Simulation summary

At the HISS level, a (001) surface slab of CaO₂ (thickness ≈ 14 Å) shows a calculated minimum direct band gap of 4.943 eV.

At the r2SCAN+D3(BJ)-ATM+SOC level, KSrSb(101̄0) (P6₃/mmc) (10.0 Å thick film) (remark: doubtful: the gap is so narrow that the bands may be crossed or inverted) shows a calculated minimum direct band gap of 0.128 eV.

At the HISS level, AgIn2SbTe2 (Cmc21) shows a calculated minimum direct band gap of 0.714 eV.

According to GLLB-SC, HfPtS₃Se (Pm) has a calculated minimum direct band gap of 1.583 eV.

At the HSE06+D3 level, Zr₄SnSe₁₀ (C2/m) shows a calculated minimum direct band gap of 1.352 eV.

According to MGGAC, AuSbS₂(010) (P1̄) (11.6 Å thick film) has a calculated minimum direct band gap of 1.299 eV.

At the HSE06+D3(BJ) level, a sheet of USbAsO6 (Cm) (2 layers) shows a calculated minimum direct band gap of 2.732 eV.

At the HSE06 hybrid DFT level, the (11-20) surface of SrZrPI (R3m) (4.0 Å film) shows a calculated minimum direct band gap of 0.404 eV.

According to HSE06 hybrid DFT, Cr₃C₂(0001) (R3̄c) (6.8 Å thick film) has a calculated minimum direct band gap of 0.497 eV.

At the mBEEF level, the (11-20) surface of MgZnS2 (P3m1) (9.7 Å film) shows a calculated minimum direct band gap of 3.661 eV.

According to r2SCAN meta-GGA, tetragonal CsAgCl₂(100) (5.0 Å thick film) has a calculated minimum direct band gap of 3.373 eV.

According to r2SCAN meta-GGA, KTlO(010) (C2/m) (5.4 Å thick film) has a calculated minimum direct band gap of 1.076 eV.

At the HISS level, the (010) surface of SnGeSeTe (R3m) (4.2 Å film) shows a calculated minimum direct band gap of 1.580 eV.

According to HSE06 hybrid DFT, KZnP(112̄0) (P6̄m2) (10.1 Å thick film) has a calculated minimum direct band gap of 1.705 eV.

At the HSE12 level, the (11-20) surface of RbKZn2P2 (P-3m1) (6.1 Å film) shows a calculated minimum direct band gap of 2.081 eV.

At the sX-LDA level, Ba₂HfS₂Se₂(100) (I4/mmm) (12.3 Å thick film) shows a calculated minimum direct band gap of 1.302 eV.

At the DFT-LDA level, Ga₃NPSb(112̄0) (P3m1) (7.5 Å thick film) shows a calculated minimum direct band gap of 0.446 eV.

At the HSEsol level, SrScCuTe₃(010) (P2₁/m) (6.3 Å thick film) shows a calculated minimum direct band gap of 1.256 eV.

According to r2SCAN meta-GGA, CuGa₂AsTe₂(100) (I4̄m2) (10.4 Å thick film) (remark: doubtful: the gap is so narrow that the bands may be crossed or inverted) has a calculated minimum direct band gap of 0.040 eV.

According to HSE06 hybrid DFT, CsLiPbSe₂(001) (C2/m) (9.8 Å thick film) has a calculated minimum direct band gap of 2.229 eV.

According to vdW-DF2, Sc₂CF₂ (R3̄m) has a calculated minimum direct band gap of 1.444 eV.

At the r2SCAN+rVV10 level, a freestanding sheet of BaSe₂O₅ (C2/c) (layer number N = 1) shows a calculated minimum direct band gap of 3.821 eV.

At the HISS level, Ba₂BiNbO₆ (C2/m) shows a calculated minimum direct band gap of 3.668 eV. When Ba2BiNbO6 (double perovskite, R-3) is measured, the smallest direct gap is 3.24 eV (film, UV-vis transmission and reflection).

According to DFT (PBEsol), the (11-20) surface of Sr2AgO2Br (R-3m) (4.0 Å film) has a calculated minimum direct band gap of 2.258 eV.

According to HSE06 hybrid DFT, the (10-10) surface of SrPb2Te3 (P-3m1) (11.9 Å film) has a calculated minimum direct band gap of 1.287 eV.

At the r2SCAN meta-GGA level, MgCdZn3Te5 (Cm) shows a calculated minimum direct band gap of 1.802 eV.

According to MVS, beta-NaFeO2-type LiInS₂(100) (10.3 Å thick film) has a calculated minimum direct band gap of 2.663 eV. In the lab, bulk LiInS2 (orthorhombic, Pna21) shows a band gap of 3.57 eV (direct).

According to rVV10, a freestanding sheet of SnCl₂ (C2/m) (N = 2 layers) has a calculated minimum direct band gap of 2.515 eV. In experiments on bulk SnCl2 (Pnma), the band gap is 3.9 eV (300 K, diffuse reflectance).

According to HSE03, ordered Sn₀.₅Ge₀.₅Se₂ (P2₁/m) has a calculated minimum direct band gap of 0.752 eV.

According to r2SCAN+D3(BJ), SrO₂(100) (Cmcm) (7.7 Å thick film) has a calculated minimum direct band gap of 2.975 eV.

According to TASK, ordered Mg₀.₅Hg₀.₅Se (I4̄2d) has a calculated minimum direct band gap of 1.977 eV.

At the HISS level, Cd₂HgS₂Se (Cmc2₁) shows a calculated minimum direct band gap of 1.769 eV.